First-principles data

Compound  Symmetry  Case  Functional  Remark  Result  lab value
Hf3ZrO8  Amm2  -1.6% uniaxial strain along [100]  GGA-PBEsol  doubtful  m$_{h}$* (harmonic average over directions) 1.142 m_e  -
Fe$_{3}$CoPt$_{3}$Ni$_{5}$  No. 25  (001) plane strained biaxially by -0.75%  GGA-PBE  -  distance from Fe to its farthest first-shell neighbor 2.701 Å; strain perpendicular to the (001) plane 0.859 %  -
Sr4ZrTi3O12  Pmmm  at 6 GPa  GGA-PBE  -  m$_{h}$* (harmonic average over directions) 1.236 m_e  -
ordered Ba$_{0.5}$Ca$_{0.5}$TiO$_{3}$  No. 123  +1% strain applied along the [110] axis  rigid-ion Morse (force field)  -  V/N 12.2 Å³/atom  -
TaNbCN  No. 156  (0001) plane strained biaxially by +0.5%  GGA-PBE  -  calculated electronic band gap 0.00 eV  -
HfV  P-6m2  at 20 GPa  GGA-PBEsol  -  (V − V$_{0}$)/V$_{0}$ -12.68 %  -
LaMnO3  Pm-3m  -  GGA-PBE  -  unit-cell edge length a 3.903 Å; theoretical density 6.757 g/cm³; nearest-neighbor distance averaged over all atoms 2.113 Å; distance from oxygen to the closest atom in its first coordination shell 1.951 Å; distance from O to its farthest first-shell neighbor 1.951 Å  LaMnO3 (distorted perovskite, pseudocubic): density 6.89 g/cm³ (calculated from crystal structure)
Pb3ZrNb2O9  P4/mmm  -  rSCAN  -  density of states within about 0.4 eV of the Fermi energy 0.293 states/eV per atom  -
ordered TiW$_{0.5}$Mo$_{0.5}$Al$_{6}$  No. 139  at a pressure of 3 GPa  EAM (force field)  doubtful: it relaxed to a cell whose proportions differ from the given one's by over 8%  V/N 16.3 Å³/atom  -
Ba$_{3}$ZrTi$_{2}$O$_{9}$  No. 25  +2% strain applied along the [001] axis  GGA-PBEsol  -  strain energy 2.159 meV/atom; stress along the uniaxial loading direction (positive for tension) 2.634 GPa  -
zinc-blende AlAs  F-43m  +1.5% uniaxial strain along [111]  GFN1-xTB (tight binding)  -  wavenumber of the lowest-lying optical phonon at the Brillouin zone centre (negative if imaginary) 329.3 1/cm  -
ordered Ta$_{0.5}$Nb$_{0.5}$VO$_{5}$  No. 6  -  MACE-MPA-0 (machine-learned potential)  -  V/N 13.6 Å³/atom  -
ordered Sn$_{0.5}$Ge$_{2.5}$N$_{4}$  No. 6  -  PET-OMAD-S (machine-learned potential)  -  V/N 13.0 Å³/atom  -
TaHfSe$_{4}$  No. 187  -  PBE+D3(BJ)  -  V/N 22.2 Å³/atom  -
half-Heusler MnPtSn  No. 216  -  r²SCAN  without LO-TO splitting  highest-frequency Γ mode without LO–TO splitting 177 1/cm  -
ScZnAlC$_{2}$  No. 115  at a pressure of 12 GPa  HSE  -  calculated electronic band gap 1.34 eV  -
PdAuSn$_{8}$  No. 21  -  LDA  -  ΔE$_{f}$ -0.20 eV per atom  -
L12 Fe$_{3}$Ge  -  -  GGA-PBEsol  -  net magnetization 1.57 μ_B/atom  saturation moment per atom 1.65 μB (cubic L1_2 (ε1), 0 K)
rutile tin(IV) oxide  -  (110) plane strained biaxially by -2%  LDA  -  strain energy 16.44 meV/atom; average in-plane stress (tensile positive) -11.73 GPa  -
2H-tungsten(IV) selenide  -  (0001) plane strained biaxially by +0.8%  PET-OMAD-S+D3(BJ) (machine-learned potential)  -  strain energy 1.936 meV/atom; average in-plane stress (tensile positive) 2.027 GPa  -
Fe$_{3}$N$_{4}$  No. 227  -  PBE+U  -  density of states within about 0.4 eV of the Fermi energy 0.405 states/eV per atom; electron spin polarization in an energy window around E$_{F}$ 32.56 %; maximum site-projected spin moment 3.211 μB  -
InSb (indium monoantimonide)  No. 71  -  PET-OMat-S (machine-learned potential)  -  K$_{0}$ 46 GPa  InSb (zincblende, F-43m): bulk modulus 47 GPa
MgMnZnN$_{3}$  No. 9  (100) plane strained biaxially by -2.4%  GGA-PBE  -  V/N 11.5 Å³/atom  -
orthorhombic LaBCO  -  (001) plane strained biaxially by +2%  GGA-PBEsol  -  distance from Cu to its farthest first-shell neighbor 2.096 Å; strain perpendicular to the (001) plane -1.615 %  -
CsGeI$_{2}$Br  No. 123  -  MACE-MPA-0 (machine-learned potential)  -  ΔE$_{f}$ -1.07 eV per atom  -
LiBeAs  No. 129  -  PBE+D3(BJ)  -  elastic constant C$_{33}$ 110.3 GPa; elastic constant C$_{44}$ 38.18 GPa; Hill-averaged Poisson ratio 0.229; polycrystalline P-wave velocity 5.641 km s⁻¹; transverse elastic wave velocity in the polycrystal 3.344 km s⁻¹; Debye temperature from elastic wave velocities 461.1 K  -
D022 TaAl3  I4/mmm  -  GGA-PBE  -  density of states within about 0.2 eV of the Fermi energy 0.155 states/eV per atom; Fermi velocity averaged over the Fermi surface 3.441 10⁵ m/s  -
rock-salt TiN  Fm-3m  -  GGA-PBE  -  V/N 9.6 Å³/atom  volume 9.51 Å³/atom (diffraction)
ordered HfS$_{1.2}$Se$_{0.8}$  No. 8  -3% biaxial strain parallel to (001), zero out-of-plane strain  PBE+D3(BJ)  -  average in-plane stress (tensile positive) -5.462 GPa  -
ordered CdSe$_{0.5}$S$_{0.5}$  No. 115  -  Stillinger-Weber (force field)  -  V/N 26.2 Å³/atom  -
Sr$_{2}$PbSnO$_{6}$  No. 225  -  MACE-MPA-0 (machine-learned potential)  -  V/N 14.8 Å³/atom  -
ordered Hf$_{0.25}$Zr$_{0.75}$O$_{2}$  No. 115  (001) plane strained biaxially by -0.8%  GGA-PBE  -  unit-cell edge length a 3.581 Å; c-axis length 10.55 Å; theoretical density 7.123 g/cm³; nearest-neighbor distance averaged over all atoms 2.066 Å; distance from zirconium to the closest atom in its first coordination shell 2.065 Å; distance from Zr to its farthest first-shell neighbor 2.067 Å  -